Simulation summary

Calculations on Ca4Zr3O10 (space group I4/mmm) (under 6 GPa) with r2SCAN+rVV10 yield a mean electron mass of 0.53 electron masses.

With PET-OMAD-S (machine-learned potential), we obtain for In2Se (space group C2/m) a volume of 26.1 Å³ per atom.

Calculations on Na2Ba2UO2S4 (space group P-1) ((001) in-plane biaxial strain of +3%) with PBEsol yield a volume of 23.5 Å³ per atom. When unstrained Na2Ba2UO2S4 (P-1) is measured, the volume is 22.92 Å³/atom (100 K, diffraction).

With B3PW91, we obtain for Sc2SnGeO5 (space group P3m1) an onset of strong absorption (10 per μm) of 0.859 eV, a reflectance at 589 nm of 18.81 %, a refractive index at 589 nm of 2.387, an extinction coefficient at 589 nm of 0.537, a refractive index at 193 nm of 2.416 and an extinction coefficient at 193 nm of 1.381.